First-principles data

stannite Cu2HgGeS4 in I-42m by GW (G0W0 from r2SCAN) -> theoretical bandgap energy 0.87 eV [measured: Cu2HgGeS4 (high-temperature orthorhombic, Pmn21): band gap 1.6 eV]
hexagonal lanthanum(III) bromide in #176, structure from r2SCAN with the rVV10 vdW correction by HLE17 -> theoretical bandgap energy 1.99 eV [measured: band gap 5.9 eV]
cubic lutetium mononitride in #225, r2SCAN-optimized structure by G0W0 from HSE06 -> theoretical bandgap energy 1.26 eV [measured: band gap 1.55 eV (rock-salt)]
monoclinic CuNb3O8 in #14, r2SCAN-optimized structure by G0W0 from r2SCAN, plus r2SCAN's shift by spin-orbit coupling -> theoretical bandgap energy 1.22 eV [measured: band gap 1.3 eV (300 K)]